As measured, unstrained TaCo2 (Fd-3m) has a volume of 12.59 Å³/atom (diffraction). At the r2SCAN meta-GGA level, C14 TaCo2 (P63/mmc) (biaxially strained by -1% in the (0001) plane) shows an average volume per atom of 12.2 Å³/atom.

At the MACE-MPA-0 (machine-learned potential) level, Ta2Au (Fmmm) shows an average volume per atom of 18.1 Å³/atom.

According to r2SCAN meta-GGA, Y2Ni8SiGe (Immm) (biaxially strained by +1% in the (001) plane) has an average volume per atom of 13.7 Å³/atom.

According to DFT-LDA, Rb2GeSb2 (Ibam) has an average volume per atom of 37.4 Å³/atom.

At the r2SCAN meta-GGA level, K4ThSe4 (C2/m) shows an average volume per atom of 37.3 Å³/atom.

At the DFT (PBEsol) level, VWFe4 (F-43m) shows an average volume per atom of 11.5 Å³/atom.

In the lab, CrSi (P213) shows a volume of 12.33 Å³/atom (diffraction). According to MACE-MPA-0 (machine-learned potential), CrSi (P213) has an average volume per atom of 12.5 Å³/atom.

According to EAM (force field), Ti5Co6Ni (Immm) (P = 4.5 GPa) has an average volume per atom of 13.3 Å³/atom.

At the DFT (PBEsol) level, B5P2AsSb2 (P1) (P1 order with 56% unlike pairs) shows an average volume per atom of 14.2 Å³/atom.

At the DFT (PBEsol) level, ReMn2Ga (Fm-3m) shows an average volume per atom of 12.1 Å³/atom.

According to HSE06 hybrid DFT, Ag2Au6GaSb (C2) has an average volume per atom of 18.2 Å³/atom.

According to r2SCAN meta-GGA, AgCuIn (P-6m2) has an average volume per atom of 17.1 Å³/atom.